[r²SCAN+D3(BJ)] C5H5NSe3 (P-1): hole effective mass (harmonic mean over directions) = 2.654 mₑ, Voigt–Reuss–Hill shear modulus = 6.42 GPa, Hill-averaged Young's modulus = 16.23 GPa, ν_VRH = 0.263
[OFR2] bismuth oxyselenide (Bi₂O₂Se) (I4/mmm): hole effective mass (harmonic mean over directions) = 0.518 mₑ; vs experiment: hole mass 0.3 m_e (single crystal, transverse, ARPES)
[r2SCAN] ScAl₄N₅ (Imm2) (remark: doubtful): hole effective mass (harmonic mean over directions) = 1.506 mₑ
[r²SCAN+D3(BJ)] SiSSe (P2₁/c) (remark: doubtful): hole effective mass (harmonic mean over directions) = 1.781 mₑ
[r2SCAN] Sr₃Ga₂As₄ (C2/c): hole effective mass (harmonic mean over directions) = 0.267 mₑ
[r²SCAN+D3(BJ)] C₄H₄GaI₃N₂ (P1̄), (010) in-plane biaxial strain of -1.2% (remark: doubtful): hole effective mass (harmonic mean over directions) = 1.948 mₑ
[r²SCAN+D3(BJ)] GaSeBr₇ (Pc), +1% [100] uniaxial strain (remark: doubtful): hole effective mass (harmonic mean over directions) = 3.540 mₑ
[r²SCAN+D3(BJ)] H₅NCl₂ (Imm2), +1.8% shear, axes [010] and [001] (remark: doubtful): hole effective mass (harmonic mean over directions) = 1.713 mₑ
[GLLB-SC] C6H6N2O4S (Cc), +1.5% shear strain between [001] and [010] (remark: doubtful): hole effective mass (harmonic mean over directions) = 3.271 mₑ
[r²SCAN+D3(BJ)] C₆H₁₄O₅ (C2), at p = 1.5 GPa: hole effective mass (harmonic mean over directions) = 2.110 mₑ
[revTPSS] K2NiF4-type calcium orthogermanate, (001) in-plane biaxial strain of +0.75%: hole effective mass (harmonic mean over directions) = 1.252 mₑ, elastic strain energy = 0.420 meV per atom, mean in-plane stress (negative in compression) = 1.836 GPa
[r2SCAN] zinc-blende beryllium sulfide (F4̄3m), (001) in-plane biaxial strain of -1%: hole effective mass (harmonic mean over directions) = 0.482 mₑ, elastic strain energy = 1.710 meV per atom, mean in-plane stress (negative in compression) = -1.837 GPa
[PBEsol+SOC] Cd₂SSe (P3m1): hole effective mass (harmonic mean over directions) = 0.195 mₑ
[r2SCAN] BeHgZn₂Te₂Se₂ (P1): hole effective mass (harmonic mean over directions) = 0.268 mₑ
[HSE06+D3] GeH₃Br (Cmc2₁) (remark: doubtful): hole effective mass (harmonic mean over directions) = 1.405 mₑ
[PBEsol] LiYTi₂O₆ (R3), -0.5% [112̄0] uniaxial strain (remark: doubtful): hole effective mass (harmonic mean over directions) = 6.235 mₑ
[optPBE-vdW] 6H-Ba₄Ta₂O₉ (P6₃/m), at p = 12 GPa: hole effective mass (harmonic mean over directions) = 2.291 mₑ
[PBEsol] KTlO (C2/m), +1.6% [100] uniaxial strain: hole effective mass (harmonic mean over directions) = 1.485 mₑ
[PBEsol] Zn2SnSiAs4 (I-4): hole effective mass (harmonic mean over directions) = 0.084 mₑ
[PBEsol] layered perovskite strontium pyroniobate (Cmc2₁), -2.4% [001] uniaxial strain (remark: doubtful): hole effective mass (harmonic mean over directions) = 2.493 mₑ
[HSE06+D3] C₆H₁₂Se₂ (P1̄), at p = 2 GPa (remark: doubtful): hole effective mass (harmonic mean over directions) = 3.159 mₑ
[HSE06] BaSrYSbO6 (I-4) (remark: doubtful): hole effective mass (harmonic mean over directions) = 2.398 mₑ
[vdW-DF2] bismuth bromide (BiBr₃) (P2₁/c), -0.5% [010] uniaxial strain (remark: doubtful): hole effective mass (harmonic mean over directions) = 1.666 mₑ
[SOGGA11] scandium oxide (Sc₂O₃) (C2/m), +1.2% shear, axes [001] and [010]: hole effective mass (harmonic mean over directions) = 2.715 mₑ
[LDA] Mg₂Al₂Se₅ (P3̄m1), at p = 2 GPa: hole effective mass (harmonic mean over directions) = 0.575 mₑ
[LDA] Zn₂Sn₂GeO₈ (C2/m): hole effective mass (harmonic mean over directions) = 2.453 mₑ
[rev-vdW-DF2] TlNbOBr₄ (C2), (010) in-plane biaxial strain of +0.8%: hole effective mass (harmonic mean over directions) = 0.574 mₑ, elastic strain energy = 0.283 meV per atom, mean in-plane stress (negative in compression) = 0.286 GPa
[GLLB-SC] Ba2ZnO3 (Immm), +1% uniaxial strain along [100] (remark: doubtful): hole effective mass (harmonic mean over directions) = 1.659 mₑ
[OFR2] Rb2MoOCl5 (I4mm), +2% biaxial strain in the (110) plane, other dimensions held (remark: doubtful): hole effective mass (harmonic mean over directions) = 2.499 mₑ
[SCAN] P₂S₂Se (R3̄m): hole effective mass (harmonic mean over directions) = 0.411 mₑ
[LDA] pyrite-type platinum pernitride, (111) in-plane biaxial strain of -1.5%: hole effective mass (harmonic mean over directions) = 0.285 mₑ, elastic strain energy = 7.656 meV per atom, mean in-plane stress (negative in compression) = -8.862 GPa
[r²SCAN+rVV10] C16H11BrO (P21/c): hole effective mass (harmonic mean over directions) = 4.603 mₑ